Computed values

Compound; Space group; Case; Theory; Theoretical band gap Eg [eV]; measured
Zn2CdSe3; P3m1; -; PBEsol; 0.72; -
ZnCd2STe2; Imm2; under biaxial strain of +2% in the (001) plane; PBE+D3; 0.61; -
TaNaSO2; P4/mmm; -; GW (G0W0@PBE); 2.34; -
ThAl; Cmcm; +2.4% uniaxial strain along [100]; PBEsol; 0.00; -
Lu2Si2O7 (lutetium pyrosilicate); C2/m; -; revTPSS; 4.93; optical gap 7.15 eV (10 K, exciton peak in synchrotron VUV luminescence excitation)
PbTlBr3; Pm-3m; cell parameters taken from KPbBr3; r2SCAN; 1.99; -
TiHf2O6; Immm; -; PBEsol; 1.67; -
ScBa2NbO6; P4/mmm; +1.6% biaxial strain in the (001) plane; PW91; 0.63; -